DFT results

K2MgC2O6 in #166
functional: HSE06 hybrid DFT
theoretical smallest direct gap: 6.070 eV

BiAsSeTe2, ultrathin sheet
functional: HSE06 hybrid DFT
theoretical smallest direct gap: 1.433 eV

ordered LiTa0.5Nb0.5O3 in #146, -1.5% equibiaxial strain in (11-20)
functional: HSE06@PBE
theoretical smallest direct gap: 5.535 eV

Sc2O3 (scandium oxide) in #160, +2.4% [11-20] uniaxial strain
functional: GW (G0W0@PBE)
theoretical smallest direct gap: 5.416 eV
lab value: unstrained Sc2O3 (Ia-3): band gap 5.9 eV (single crystal)

CaMgTe2 in #156, +2.4% equibiaxial strain in (0001)
functional: GLLB-SC
theoretical smallest direct gap: 4.182 eV

K3TaNb2O9 in #8, +2% equibiaxial strain in (001)
functional: DFT (PBE)
theoretical smallest direct gap: 2.513 eV

ordered Ga0.5Al0.5BN2 in #38, +2% [100] uniaxial strain
functional: DFT-LDA
theoretical smallest direct gap: 3.087 eV

BaScGeH in #156, same cell size and shape as BaAlGeH
functional: DFT (PBEsol)
theoretical smallest direct gap: 1.121 eV

SiO2 (silica) in #180, under 6 GPa pressure
functional: HSEsol
theoretical smallest direct gap: 7.488 eV
lab value: SiO2 (P42/mnm) at ambient pressure: optical gap 8.75 eV (single crystal, 290 K, optical absorption threshold)

ordered AlP0.5As0.25Sb0.25 in #111, -2.4% [110] uniaxial strain
functional: B3PW91
theoretical smallest direct gap: 1.490 eV

MgNb2O6 (magnesium niobate) in #136
functional: HSE06 hybrid DFT
theoretical smallest direct gap: 3.564 eV
lab value: MgNb2O6 (Pbcn): optical gap 4.2 eV (single crystal, 15 K, optical absorption edge)

LaYGa2O6 in P4/mmm
functional: HSE06@PBE
remark: doubtful: the pseudopotential, basis or grid may have caused an error
theoretical smallest direct gap: 4.960 eV

PbSc2ZrO6 in #155, under 16 GPa pressure
functional: HSEsol
theoretical smallest direct gap: 3.046 eV

AlPO4 (aluminum phosphate) in #121
functional: DFT (PBEsol)
theoretical smallest direct gap: 5.651 eV

B1 barium sulfide
functional: DFT (PBE)
theoretical smallest direct gap: 2.311 eV
lab value: smallest direct gap 3.94 eV (NaCl type, single crystal, 2 K, direct gap at X point)

monoclinic silver carbonate, -0.8% [010] uniaxial strain
functional: HSE06@PBE
theoretical smallest direct gap: 2.615 eV

SnHfSi2O8 in #44
functional: HSE06@PBE
theoretical smallest direct gap: 4.843 eV

HfGeO4 in Cmmm
functional: SCAN
theoretical smallest direct gap: 2.176 eV

ordered Ga0.375Al0.625N in #8, -1.5% biaxial (001) strain at constant perpendicular cell length
functional: HSE06@PBE
theoretical smallest direct gap: 4.842 eV

Ag2PdO2 in #71, +2.25% [010]/[001] shear strain
functional: LAK
theoretical smallest direct gap: 1.125 eV

Mg2CrSO8 in #38
functional: HSE03
theoretical smallest direct gap: 3.523 eV

monoclinic hafnium oxide in #14, +0.75% equibiaxial strain in (001)
functional: PW91
theoretical smallest direct gap: 3.986 eV
lab value: unstrained HfO2 (monoclinic, P21/c): smallest direct gap 5.61 eV (powder, 300 K, diffuse reflectance)

ordered Mg0.5Zn0.5Te in #156, same cell size and shape as CdZnTe2
functional: PBE+D3
theoretical smallest direct gap: 1.388 eV

La3ScO6 in #146
functional: DFT (PBE)
theoretical smallest direct gap: 4.229 eV